[PBEsol] As₂CdLaLi (P3m1), -1.5% biaxial strain in the (0001) plane: volume = 22.8 Å³ per atom
[PET-OMAD-S+D3(BJ) (machine-learned potential)] AsFO (P2₁), -0.5% biaxial strain in the (010) plane: volume = 15.3 Å³ per atom
[r2SCAN] AuTa₂ (Fmmm): volume = 17.6 Å³ per atom
[r2SCAN] MgMoZr₂ (P4/mmm), +2.25% uniaxial strain along [001]: volume = 20.8 Å³ per atom
[BEEF-vdW] Co₄La₃LuSn₂ (Amm2), at 4.5 GPa: volume = 20.6 Å³ per atom
[SCAN] AgAlCuTi (F-43m): volume = 14.7 Å³ per atom
[optB88-vdW] CMoNZr (P4mm): volume = 11.6 Å³ per atom
[HSE06] Al₃Co₂Pt (Cmmm): volume = 12.3 Å³ per atom
[PET-OMat-S (machine-learned potential)] AuCaLaSSe₂ (Cmcm), at 4 GPa: volume = 23.5 Å³ per atom
[r2SCAN-L] cubic TiS2 (Fd-3m), +2% biaxial strain in the (110) plane: volume = 20.1 Å³ per atom [measured: unstrained TiS2 (C2/m): volume = 39.12 Å³/atom (diffraction)]
[PBEsol] Mn2Ir4InAl (P4/mmm): volume = 14.3 Å³ per atom
[PBEsol] CaS₃Sn (Pm-3m), at 12 GPa: volume = 21.2 Å³ per atom